1. Al4CSO3 (No. 36): GGA-PBEsol volume 13.5 Å³/atom
2. ZrTiPd (P4/nmm), +1.6% biaxial strain in the (001) plane: HSE volume 18.1 Å³/atom
3. Ga4P3Bi (No. 215): SOGGA11 volume 22.8 Å³/atom
4. RhCuTe4 (No. 10), at 4 GPa: HSE volume 23.3 Å³/atom
5. Zn3InAlSe5S (No. 146): GGA-PBEsol volume 23.4 Å³/atom
6. ZrCr5Ga2 (No. 115): GGA-PBEsol volume 13.1 Å³/atom
7. NbSe2 (No. 136), at 2.5 GPa: r²SCAN volume 22.9 Å³/atom; vs measured: NbSe2 (P-6m2) at ambient pressure: volume = 22.24 Å³/atom (diffraction)
8. TiSe2 (No. 166): rVV10 volume 23.2 Å³/atom; vs measured: TiSe2 (P-3m1): volume = 21.80 Å³/atom (diffraction)